Calculated properties

formula  space group  system  functional  atomic volume [Å³/atom]  observed
LiBeP  P6_3/mmc, No. 194  -  TPSS  11.6  LiBeP (P4/nmm): volume = 13.15 Å³/atom (diffraction)
KBSiS4  I-4, No. 82  -  r²SCAN  22.3  -
Al3PAs2  I-4m2, No. 119  -  PET-OMat-S (machine-learned potential)  22.6  -
Mg3Au4Sn  Im-3m, No. 229  -  PET-OMat-S (machine-learned potential)  19.0  -
SiC  I2_12_12_1, No. 24  pressure: 20 GPa  vdW-DF2  10.5  SiC (R3m) at ambient pressure: volume = 10.33 Å³/atom (diffraction)
In4NP3  R3m, No. 160  biaxial ε_∥ = +1%, (0001) plane  HSE06  23.3  -
Ba2Sr2Ag4SbAs3  Cm, No. 8  -  r²SCAN  27.3  -
In4TeSe2S  Cm  -  r2SCAN+rVV10  30.3  -
In3Al2Sb2As3  R3m, No. 160  +2% strain applied along the [1-100] axis  N12  28.5  -
GeSi3  R3m  +1.6% biaxial strain in the (0001) plane  Tersoff (force field)  21.1  -
ordered BeS0.2Te0.8  R3m, No. 160  biaxial ε_∥ = +2%, (10-10) plane  GFN1-xTB (tight binding)  20.8  -
Bi2SSeTe  P21/m  -  rVV10  31.5  -
Sn2SeS3  R-3m  +1.2% biaxial strain in the (0001) plane  MACE-MPA-0 (machine-learned potential)  25.3  -
BeZnCd4Te6  Cm, No. 8  -  HSE06  31.7  -
Hf3VAl2C2  P3m1, No. 156  -  r²SCAN  15.3  -
BaSrCa2N8  P2  -  PBEsol  14.4  -
ZrSn2S3Se3  P3m1, No. 156  -0.75% strain applied along the [11-20] axis  PET-MAD-S 1.6+D3(BJ) (machine-learned potential)  24.4  -
Cu2ZrP2  P-3m1, No. 164  -  HSE12s+SOC  15.6  -
Ba2CoSi  R3m  -  vdW-DF-cx  30.6  -
half-Heusler LiAlSn  F-43m  -  LDA  21.0  -
Zr8Pt2AgAu  I4/mmm, No. 139  biaxial ε_∥ = -0.8%, (100) plane  MACE-MPA-0 (machine-learned potential)  20.3  -
MgZn3TeS2Se  Amm2, No. 38  -  SevenNet-l3i5 (machine-learned potential)  24.2  -
GeHfO3  R3m, No. 160  -  PBEsol  14.0  -
SrHg2Si2  I4/mmm, No. 139  -  r²SCAN  23.3  -
FePt  Pmma, No. 51  -  r2SCAN+rVV10  13.7  FePt (P4/mmm): volume = 13.80 Å³/atom (diffraction)
BeO  F-43m, No. 216  pressure: 8 GPa  r²SCAN  6.6  BeO (P63mc) at ambient pressure: volume = 6.90 Å³/atom (diffraction)
HfNi6Al  P4/mmm  -  PET-OMat-S (machine-learned potential)  12.0  -
Mo2IrZn  P4/mmm, No. 123  -  BEEF-vdW  15.1  -
Mg2YAs2  P-3m1, No. 164  -  HSE06  22.2  -
Mg2Hg2S3Se  P3m1, No. 156  -  PBEsol  24.8  -
ScAgSn2  P4/mmm, No. 123  -  PET-OMAD-S (machine-learned potential)  20.8  -
NiCu8  I4/mmm  -  r²SCAN  11.3  -